Within DFT-PBEsol, tetragonal perovskite barium metaplumbate (+2% biaxial strain in the (100) plane) is found to have a V/N of 16 Å³/atom. Measurements on unstrained BaPbO3 (C2/m) find a volume of 15.47 Å³/atom (diffraction).
Within DFT-PBEsol, BaMg$_{2}$N$_{2}$ (space group P$\bar{3}$m1) (at 12 GPa) is found to have a V/N of 14 Å³/atom.
HfPd$_{2}$Au (space group I4/mmm) was studied in DFT-PBEsol, where its V/N equals 16 Å³/atom.
Within SevenNet-l3i5 (machine-learned potential), RhCu$_{2}$In (space group P4/mmm) (+1.2% uniaxial strain along [001]) is found to have a V/N of 15 Å³/atom.